According to SevenNet-l3i5 (machine-learned potential), cubic V<sub>3</sub>Pt [Pm-3m] has an atomic volume of 14 Å³/atom. When it is measured, the volume is 15.04 Å³/atom (diffraction).
According to HSE06, trigonal Pb<sub>3</sub>FeNb<sub>2</sub>O<sub>9</sub> [P-3m1] (constrained to the Ba<sub>3</sub>FeNb<sub>2</sub>O<sub>9</sub> lattice) has a total magnetic moment per atom of 0.3 μB per atom.
According to r²SCAN, trigonal HfV<sub>2</sub>C<sub>2</sub> [P3m1] (constrained to the HfTi<sub>2</sub>C<sub>2</sub> lattice) has an average DOS within approximately ±0.2 eV of the Fermi level of 0.557 states/eV per atom, a DOS spin polarization near E<sub>F</sub> of 34.47 % and a highest spin magnetic moment among all atomic sites of 1.306 μB.
At the HSE06 level, rhombohedral Rb<sub>3</sub>SbF<sub>6</sub> [R3] shows a formation enthalpy of -2.7 eV/atom.
According to DD-r2SCANH, trigonal Mg<sub>4</sub>TaNbO<sub>9</sub> [P3c1] has a calculated bandgap energy of 6.6 eV.
According to HSE06, TaCo5Zn4 [P4/mmm] (remark: doubtful: the cell isn't fully relaxed) has a total magnetic moment per atom of 0.9 μB per atom.
According to SevenNet-0 (machine-learned potential), Ba2SrCaP2O [Cmcm] has a polycrystalline shear wave velocity of 2.312 km s⁻¹ and a Θ<sub>D</sub> (elastic) of 255.3 K.
According to rev-vdW-DF2, orthorhombic germanium monosulfide [Imm2] has an atomic volume of 23 Å³/atom. In the lab, GeS (Pnma) shows a volume of 20.48 Å³/atom (diffraction).